Calculated properties

Q: What does PBE give for a (111)-oriented slab of SrF2 (thickness ≈ 10 Å, Cl substituted for the outermost F)?
A: The computed smallest direct gap is 5.497 eV.

Experiment gives bulk TlInS2 (layered, C2/c) a smallest direct gap of 2.58 eV (10 K, absorption and reflection spectroscopy).
Q: What does r²SCAN give for the (11-20) surface of TlInS2-II (space group R-3m) (7.7 Å film)?
A: The computed smallest direct gap is 1.323 eV.

Q: What does optB88-vdW give for a nanosheet of GaAsP2 (space group Cm, #8) (1-layer-thick film)?
A: The computed smallest direct gap is 0.332 eV.

Task: estimate the BLYP result for β-Ge3N4 (space group P63/m, #176).
Answer: computed smallest direct gap 1.783 eV

Task: estimate the r²SCAN result for the (0001) surface of LuOF (space group R-3m) (18.6 Å film).
Answer: computed smallest direct gap 5.388 eV

In experiments on SbO2 (Pna21), the band gap is 3.26 eV (powder, UV-vis absorption at room temperature).
Q: What does revPBE give for β-SbO2 (space group C2/c)?
A: The computed smallest direct gap is 2.257 eV.

Task: estimate the LDA result for the (11-20) surface of Mg2PCl (space group P-6m2) (9.0 Å film).
Answer: computed smallest direct gap 1.601 eV

Q: What does HSE06 give for the (110) face of ordered HgSe0.5Te0.5 (space group Pmc21, #26) (7.7 Å thin film)?
A: The computed smallest direct gap is 1.276 eV.

Task: estimate the PBE+D3(BJ) result for Na2H6SnO6 (space group R-3, #148).
Answer: computed smallest direct gap 3.566 eV

Task: estimate the HSE06 result for the (100) face of ordered Sn0.5Si0.5O2 (space group I-4, #82) (8.0 Å thin film).
Answer: computed smallest direct gap 4.793 eV

As measured, bulk Si3N4 (cubic spinel, Fd-3m) has a band gap of 4.8 eV (powder, soft X-ray absorption and emission spectroscopy).
Q: What does LDA give for the (0001) face of β-Si3N4 (4.4 Å thin film)?
A: The computed smallest direct gap is 1.436 eV.

Task: estimate the HSE06@PBE result for the (11-20) face of ordered Mg0.5Cd0.5S (space group R-3m, #166) (15.2 Å thin film).
Answer: computed smallest direct gap 1.838 eV

Q: What does HSE06@PBE give for the (010) face of CdHg2Zn2Te5 (space group Cm, #8) (6.6 Å thin film)?
A: The computed smallest direct gap is 2.045 eV.

Task: estimate the PBEsol result for the (110) face of tetragonal SrC2 (space group I4/mmm, #139) (5.8 Å thin film).
Answer: computed smallest direct gap 2.549 eV

Q: What does HSE06@PBE give for a nanosheet of ordered In0.5Ga0.5S (space group P-3m1, #164) (1-layer-thick film)?
A: The computed smallest direct gap is 2.948 eV.

Q: What does PBEsol give for the (100) face of LiP5 (space group Pna21, #33) (5.3 Å thin film)?
A: The computed smallest direct gap is 0.727 eV.

As measured, BN (hexagonal layered, P63/mmc) has a smallest direct gap of 6.36 eV (film, 300 K, photocurrent excitation spectroscopy).
Q: What does vdW-DF-C09 give for a nanosheet of rhombohedral BN (2 monolayers)?
A: The computed smallest direct gap is 4.292 eV.

When HfO2 (phase not stated) is measured, the smallest direct gap is 5.9 eV.
Task: estimate the HSE06@PBE result for HfO2 (space group P21212, #18).
Answer: computed smallest direct gap 5.678 eV

Task: estimate the HSE06@PBE result for Na4ZrCO6 (space group C2, #5).
Answer: computed smallest direct gap 5.177 eV

Task: estimate the HSE06@PBE result for a sheet of SnGeSb4Te8 (space group P2/m) (2 layers).
Answer: computed smallest direct gap 0.620 eV

Q: What does HSE06@PBE give for the (11-20) face of CsBiF6 (space group R-3, #148) (8.2 Å thin film)?
A: The computed smallest direct gap is 5.188 eV.

Q: What does HSE06@PBE give for a sheet of BiSbSeTe2 (space group R3m) (2 layers)?
A: The computed smallest direct gap is 0.737 eV.

Task: estimate the PBE result for the (100) face of ordered NaCl0.6I0.4 (space group C2/m, #12) (18.4 Å thin film).
Answer: computed smallest direct gap 3.573 eV

Measurements on BP (F-43m) find a smallest direct gap of 4.25 eV (film, photo- and electroreflectance).
Q: What does HSE06 give for a nanosheet of BP (space group P63/mmc, #194) (1-layer-thick film)?
A: The computed smallest direct gap is 1.381 eV.